{"compound": "PtS2", "space_group": "No. 186", "method": "HSE06+D3(BJ)", "calculated band gap [eV]": 1.5, "measured": "PtS2 (P-3m1): band gap 0.7 eV (powder, quoted from Hulliger)"}
{"compound": "Ta5NbCN2", "space_group": "No. 156", "method": "PBEsol", "calculated band gap [eV]": 0.0}
{"compound": "KBiTi2O6", "space_group": "No. 99", "method": "PBE0", "remark": "doubtful: it relaxed to a cell whose proportions differ from the given one's by over 8%", "calculated band gap [eV]": 4.7, "measured": "K0.5Bi0.5TiO3 (alloy, P4mm): optical gap 3.01 eV (ceramic, direct, (αhν)^2 plot, UV-visible Tauc plot)"}
{"compound": "Cu2ZnZrSe4", "space_group": "No. 121", "method": "HSE12", "calculated band gap [eV]": 2.1}
{"compound": "Mg4ZnO5", "space_group": "Immm", "system": "-3% biaxial strain in the (010) plane", "method": "r²SCAN", "calculated band gap [eV]": 4.5}
{"compound": "Ca2Pt3Rh", "space_group": "R-3m", "method": "PBEsol", "calculated band gap [eV]": 0.0}
{"compound": "TlCoCl3", "space_group": "No. 194", "system": "-2.4% isotropic strain within the (10-10) plane", "method": "PBEsol+SOC", "calculated band gap [eV]": 0.0}
{"compound": "GaSc2Au", "space_group": "No. 225", "method": "WC", "calculated band gap [eV]": 0.0}